Relaxed structures from a DFT study of Te on Ge's site in Ge (Fd-3m); neutral

They can include metastable forms, forms that only their symmetry keeps from distorting, and reference structures, such as a clean host or a free molecule. Many lattices were held, and may come from another functional.

A supercell with the defect (63 Ge and 1 Te atoms), relaxed in r2SCAN:
64
Lattice="0 0 11.3609 0 -11.3609 0 11.3609 0 0" pbc="T T T"
Te 0.698 -10.667 0.694
Ge 6.376 -10.664 0.694
Ge 3.574 -7.787 0.717
Ge 9.179 -7.788 0.669
Ge 0.695 -4.985 0.694
Ge 6.377 -4.985 0.694
Ge 3.575 -2.184 0.669
Ge 9.179 -2.183 0.717
Ge 4.971 -9.245 2.115
Ge 2.117 -6.391 2.114
Ge 7.782 -6.393 2.121
Ge 4.97 -3.58 2.122
Ge 10.635 -3.581 2.115
Ge 7.781 -0.726 2.114
Ge 10.488 -9.098 2.262
Ge 2.265 -0.877 2.263
Ge 6.377 -7.821 3.539
Ge 3.54 -4.984 3.539
Ge 9.211 -4.988 3.539
Ge 6.374 -2.15 3.538
Ge 9.178 -10.69 3.572
Ge 3.574 -10.643 3.572
Ge 0.72 -7.788 3.572
Ge 0.671 -2.184 3.573
Ge 2.116 -9.246 4.969
Ge 7.781 -9.239 4.968
Ge 4.956 -6.404 4.955
Ge 10.629 -6.393 4.968
Ge 2.122 -3.58 4.968
Ge 7.795 -3.566 4.955
Ge 4.97 -0.733 4.968
Ge 10.635 -0.727 4.97
Ge 0.694 -10.665 6.374
Ge 6.375 -10.665 6.375
Ge 3.539 -7.821 6.376
Ge 9.209 -7.82 6.372
Ge 0.694 -4.986 6.374
Ge 6.375 -4.984 6.374
Ge 3.54 -2.15 6.372
Ge 9.21 -2.15 6.376
Ge 4.969 -9.237 7.78
Ge 10.633 -9.244 7.778
Ge 2.122 -6.392 7.781
Ge 7.794 -6.403 7.793
Ge 4.956 -3.565 7.794
Ge 10.628 -3.579 7.78
Ge 2.116 -0.726 7.778
Ge 7.782 -0.732 7.78
Ge 3.574 -10.689 9.176
Ge 9.178 -10.643 9.176
Ge 0.67 -7.788 9.176
Ge 6.374 -7.819 9.209
Ge 3.541 -4.988 9.209
Ge 9.211 -4.982 9.209
Ge 0.721 -2.184 9.175
Ge 6.378 -2.149 9.21
Ge 2.265 -9.096 10.484
Ge 10.49 -0.874 10.485
Ge 7.781 -9.244 10.632
Ge 4.971 -6.391 10.627
Ge 10.635 -6.39 10.633
Ge 2.118 -3.582 10.633
Ge 7.782 -3.579 10.627
Ge 4.972 -0.725 10.634

A supercell with the defect (215 Ge and 1 Te atoms), relaxed in r2SCAN:
216
Lattice="0 0 17.0413 0 -17.0413 0 17.0413 0 0" pbc="T T T"
Te 0.71 -16.333 0.709
Ge 6.414 -16.335 0.706
Ge 12.053 -16.334 0.707
Ge 9.233 -13.488 0.709
Ge 14.874 -13.455 0.671
Ge 3.603 -13.444 0.735
Ge 0.712 -10.634 0.708
Ge 6.412 -10.637 0.712
Ge 12.063 -10.643 0.701
Ge 3.558 -7.812 0.71
Ge 9.233 -7.813 0.709
Ge 14.908 -7.813 0.708
Ge 0.714 -4.993 0.706
Ge 6.4 -4.98 0.708
Ge 12.058 -4.991 0.711
Ge 3.59 -2.17 0.685
Ge 14.863 -2.183 0.734
Ge 9.232 -2.138 0.709
Ge 4.997 -14.913 2.129
Ge 10.643 -14.905 2.136
Ge 7.815 -12.064 2.134
Ge 13.472 -12.051 2.139
Ge 2.135 -12.043 2.129
Ge 4.977 -9.224 2.133
Ge 10.646 -9.226 2.134
Ge 16.326 -9.222 2.136
Ge 2.134 -6.396 2.137
Ge 7.813 -6.393 2.136
Ge 13.485 -6.394 2.133
Ge 4.986 -3.565 2.147
Ge 10.644 -3.557 2.132
Ge 16.333 -3.576 2.129
Ge 7.818 -0.714 2.137
Ge 13.463 -0.715 2.127
Ge 16.175 -14.755 2.286
Ge 2.277 -0.856 2.3
Ge 14.874 -16.371 3.587
Ge 3.603 -16.307 3.598
Ge 9.233 -16.332 3.554
Ge 0.749 -13.454 3.587
Ge 6.402 -13.485 3.556
Ge 12.067 -13.491 3.551
Ge 9.235 -10.65 3.551
Ge 3.563 -10.641 3.555
Ge 14.911 -10.646 3.551
Ge 0.712 -7.813 3.554
Ge 6.397 -7.812 3.552
Ge 12.071 -7.815 3.551
Ge 3.553 -4.979 3.556
Ge 9.233 -4.977 3.552
Ge 14.905 -4.982 3.556
Ge 0.686 -2.182 3.597
Ge 6.4 -2.133 3.556
Ge 12.061 -2.143 3.555
Ge 2.135 -14.913 4.999
Ge 7.815 -14.907 4.977
Ge 13.472 -14.903 4.99
Ge 4.974 -12.066 4.975
Ge 10.648 -12.065 4.977
Ge 16.323 -12.051 4.99
Ge 2.133 -9.224 4.977
Ge 7.812 -9.229 4.974
Ge 13.486 -9.227 4.976
Ge 4.974 -6.393 4.977
Ge 10.649 -6.392 4.973
Ge 16.328 -6.394 4.976
Ge 2.139 -3.573 5.003
Ge 7.814 -3.554 4.977
Ge 13.486 -3.553 4.975
Ge 4.995 -0.717 5.003
Ge 10.645 -0.712 4.976
Ge 16.333 -0.714 4.998
Ge 0.712 -16.334 6.408
Ge 6.412 -16.329 6.404
Ge 12.063 -16.34 6.399
Ge 3.563 -13.486 6.4
Ge 9.235 -13.49 6.391
Ge 14.911 -13.491 6.395
Ge 12.073 -10.652 6.389
Ge 0.719 -10.643 6.399
Ge 6.396 -10.649 6.392
Ge 3.555 -7.81 6.395
Ge 9.233 -7.813 6.391
Ge 14.911 -7.815 6.391
Ge 0.709 -4.99 6.402
Ge 6.395 -4.974 6.392
Ge 12.069 -4.976 6.392
Ge 3.556 -2.134 6.401
Ge 9.231 -2.134 6.394
Ge 14.906 -2.143 6.399
Ge 4.977 -14.909 7.818
Ge 10.646 -14.908 7.815
Ge 16.326 -14.905 7.819
Ge 2.133 -12.065 7.817
Ge 7.812 -12.067 7.812
Ge 13.486 -12.065 7.814
Ge 4.971 -9.228 7.814
Ge 10.65 -9.23 7.812
Ge 16.328 -9.226 7.815
Ge 2.13 -6.393 7.822
Ge 7.811 -6.391 7.813
Ge 13.488 -6.392 7.812
Ge 4.974 -3.553 7.818
Ge 10.648 -3.552 7.813
Ge 16.329 -3.556 7.817
Ge 2.133 -0.713 7.822
Ge 7.814 -0.71 7.822
Ge 13.486 -0.712 7.817
Ge 3.558 -16.332 9.23
Ge 9.233 -16.332 9.228
Ge 14.908 -16.333 9.228
Ge 0.712 -13.488 9.228
Ge 6.397 -13.489 9.229
Ge 12.071 -13.49 9.227
Ge 9.233 -10.651 9.228
Ge 14.911 -10.651 9.227
Ge 3.555 -10.647 9.231
Ge 0.712 -7.813 9.228
Ge 6.393 -7.811 9.23
Ge 12.071 -7.813 9.228
Ge 3.554 -4.975 9.231
Ge 9.232 -4.973 9.23
Ge 14.91 -4.977 9.228
Ge 0.711 -2.138 9.229
Ge 6.395 -2.134 9.232
Ge 12.067 -2.135 9.23
Ge 2.134 -14.904 10.645
Ge 7.813 -14.905 10.648
Ge 13.485 -14.908 10.647
Ge 4.974 -12.064 10.649
Ge 10.649 -12.068 10.649
Ge 16.328 -12.065 10.647
Ge 2.13 -9.22 10.648
Ge 13.488 -9.229 10.649
Ge 16.325 -6.394 10.648
Ge 13.484 -3.555 10.647
Ge 10.64 -0.711 10.647
Ge 16.325 -0.714 10.645
Ge 7.811 -9.228 10.651
Ge 4.97 -6.389 10.652
Ge 10.648 -6.391 10.65
Ge 2.128 -3.552 10.651
Ge 7.809 -3.551 10.652
Ge 4.972 -0.709 10.651
Ge 0.714 -16.335 12.049
Ge 6.4 -16.333 12.061
Ge 12.058 -16.33 12.05
Ge 3.553 -13.486 12.062
Ge 9.233 -13.49 12.065
Ge 14.905 -13.486 12.06
Ge 0.709 -10.639 12.051
Ge 6.394 -10.649 12.067
Ge 12.069 -10.65 12.065
Ge 3.554 -7.81 12.067
Ge 9.232 -7.812 12.068
Ge 14.91 -7.813 12.064
Ge 0.711 -4.981 12.06
Ge 6.395 -4.976 12.066
Ge 12.07 -4.975 12.067
Ge 3.558 -2.139 12.063
Ge 9.23 -2.134 12.066
Ge 14.905 -2.134 12.061
Ge 4.986 -14.894 13.476
Ge 10.644 -14.91 13.484
Ge 16.333 -14.913 13.465
Ge 7.814 -12.064 13.487
Ge 13.486 -12.067 13.488
Ge 2.139 -12.039 13.469
Ge 4.974 -9.223 13.488
Ge 10.648 -9.228 13.49
Ge 16.329 -9.225 13.485
Ge 2.128 -6.39 13.489
Ge 7.809 -6.389 13.491
Ge 13.484 -6.394 13.487
Ge 4.972 -3.552 13.489
Ge 10.644 -3.554 13.487
Ge 16.314 -3.566 13.475
Ge 2.128 -0.708 13.472
Ge 7.81 -0.709 13.489
Ge 13.458 -0.719 13.467
Ge 3.59 -16.356 14.872
Ge 9.232 -16.332 14.903
Ge 14.863 -16.308 14.858
Ge 6.4 -13.486 14.909
Ge 12.061 -13.486 14.898
Ge 0.686 -13.445 14.859
Ge 3.556 -10.641 14.908
Ge 9.231 -10.647 14.907
Ge 14.906 -10.642 14.898
Ge 0.711 -7.812 14.903
Ge 6.395 -7.81 14.908
Ge 12.067 -7.811 14.907
Ge 3.558 -4.978 14.902
Ge 9.23 -4.975 14.907
Ge 14.905 -4.98 14.908
Ge 0.734 -2.17 14.871
Ge 6.399 -2.139 14.902
Ge 12.061 -2.135 14.906
Ge 2.277 -14.742 16.185
Ge 16.16 -0.858 16.184
Ge 7.818 -14.904 16.328
Ge 13.463 -14.914 16.327
Ge 10.645 -12.065 16.329
Ge 4.995 -12.039 16.324
Ge 16.333 -12.044 16.327
Ge 2.133 -9.219 16.329
Ge 7.814 -9.219 16.331
Ge 13.485 -9.225 16.329
Ge 4.972 -6.39 16.333
Ge 10.64 -6.394 16.331
Ge 16.325 -6.397 16.328
Ge 2.127 -3.569 16.334
Ge 7.81 -3.552 16.333
Ge 13.458 -3.575 16.323
Ge 4.991 -0.707 16.334
Ge 10.639 -0.713 16.328

A supercell with the defect (63 Ge and 1 Te atoms), relaxed in HSE06 with r2SCAN's correction to the forces for the k-mesh:
64
Lattice="0 0 11.3504 0 -11.3504 0 11.3504 0 0" pbc="T T T"
Te 0.71 -10.642 0.709
Ge 6.385 -10.642 0.709
Ge 3.585 -7.767 0.732
Ge 9.186 -7.767 0.685
Ge 0.71 -4.967 0.709
Ge 6.385 -4.967 0.709
Ge 3.585 -2.166 0.685
Ge 9.186 -2.166 0.732
Ge 4.98 -9.22 2.13
Ge 2.129 -6.369 2.13
Ge 7.79 -6.371 2.136
Ge 4.978 -3.559 2.136
Ge 10.639 -3.561 2.13
Ge 7.788 -0.71 2.13
Ge 10.495 -9.077 2.274
Ge 2.272 -0.853 2.274
Ge 9.186 -10.665 3.583
Ge 3.585 -10.619 3.583
Ge 0.734 -7.767 3.583
Ge 6.388 -7.8 3.551
Ge 3.552 -4.964 3.551
Ge 9.219 -4.97 3.551
Ge 0.687 -2.166 3.583
Ge 6.383 -2.134 3.551
Ge 2.129 -9.22 4.982
Ge 7.79 -9.215 4.98
Ge 4.966 -6.383 4.967
Ge 10.634 -6.371 4.98
Ge 2.134 -3.559 4.98
Ge 7.802 -3.547 4.967
Ge 4.978 -0.715 4.98
Ge 10.639 -0.71 4.982
Ge 0.71 -10.642 6.384
Ge 6.385 -10.642 6.384
Ge 3.552 -7.8 6.387
Ge 9.219 -7.8 6.381
Ge 0.71 -4.967 6.384
Ge 6.385 -4.967 6.384
Ge 3.552 -2.134 6.381
Ge 9.219 -2.134 6.387
Ge 4.978 -9.215 7.791
Ge 10.639 -9.22 7.789
Ge 2.134 -6.371 7.791
Ge 7.802 -6.383 7.804
Ge 10.634 -3.559 7.791
Ge 4.966 -3.547 7.804
Ge 2.129 -0.71 7.789
Ge 7.79 -0.715 7.791
Ge 3.585 -10.665 9.184
Ge 9.186 -10.619 9.184
Ge 0.687 -7.767 9.184
Ge 6.383 -7.8 9.217
Ge 3.552 -4.97 9.217
Ge 9.219 -4.964 9.217
Ge 0.734 -2.166 9.184
Ge 6.388 -2.134 9.217
Ge 2.272 -9.077 10.497
Ge 10.495 -0.853 10.497
Ge 7.788 -9.22 10.64
Ge 4.978 -6.371 10.635
Ge 10.639 -6.369 10.64
Ge 2.129 -3.561 10.64
Ge 7.79 -3.559 10.635
Ge 4.98 -0.71 10.64

A supercell with the defect (63 Ge and 1 Te atoms), relaxed in PBEsol with r2SCAN's correction to the forces for the k-mesh:
64
Lattice="0 0 11.4023 0 -11.4023 0 11.4023 0 0" pbc="T T T"
Te 0.714 -10.691 0.712
Ge 6.415 -10.691 0.712
Ge 3.603 -7.802 0.741
Ge 9.227 -7.802 0.682
Ge 0.714 -4.989 0.712
Ge 6.415 -4.989 0.712
Ge 3.603 -2.177 0.682
Ge 9.227 -2.177 0.741
Ge 5.006 -9.262 2.14
Ge 2.139 -6.394 2.14
Ge 7.825 -6.4 2.148
Ge 5 -3.575 2.148
Ge 10.687 -3.581 2.14
Ge 7.82 -0.713 2.14
Ge 10.544 -9.118 2.284
Ge 2.282 -0.857 2.284
Ge 3.603 -10.661 3.601
Ge 9.227 -10.72 3.601
Ge 0.743 -7.802 3.601
Ge 6.417 -7.834 3.568
Ge 3.57 -4.987 3.568
Ge 9.26 -4.991 3.568
Ge 0.684 -2.177 3.601
Ge 6.413 -2.144 3.568
Ge 2.139 -9.262 5.008
Ge 7.825 -9.254 5.002
Ge 4.989 -6.411 4.991
Ge 10.68 -6.4 5.002
Ge 2.146 -3.575 5.002
Ge 7.837 -3.564 4.991
Ge 5 -0.721 5.002
Ge 10.687 -0.713 5.008
Ge 0.714 -10.691 6.413
Ge 6.415 -10.691 6.413
Ge 3.57 -7.834 6.415
Ge 9.26 -7.834 6.411
Ge 0.714 -4.989 6.413
Ge 6.415 -4.989 6.413
Ge 3.57 -2.144 6.411
Ge 9.26 -2.144 6.415
Ge 5 -9.254 7.827
Ge 10.687 -9.262 7.821
Ge 2.146 -6.4 7.827
Ge 7.837 -6.411 7.839
Ge 4.989 -3.564 7.839
Ge 10.68 -3.575 7.827
Ge 2.139 -0.713 7.821
Ge 7.825 -0.721 7.827
Ge 3.603 -10.72 9.225
Ge 9.227 -10.661 9.225
Ge 0.684 -7.802 9.225
Ge 0.743 -2.177 9.225
Ge 6.413 -7.834 9.258
Ge 3.57 -4.991 9.258
Ge 9.26 -4.987 9.258
Ge 6.417 -2.144 9.258
Ge 2.282 -9.118 10.545
Ge 10.544 -0.857 10.545
Ge 7.82 -9.262 10.689
Ge 5 -6.4 10.682
Ge 10.687 -6.394 10.689
Ge 2.139 -3.581 10.689
Ge 7.825 -3.575 10.682
Ge 5.006 -0.713 10.689
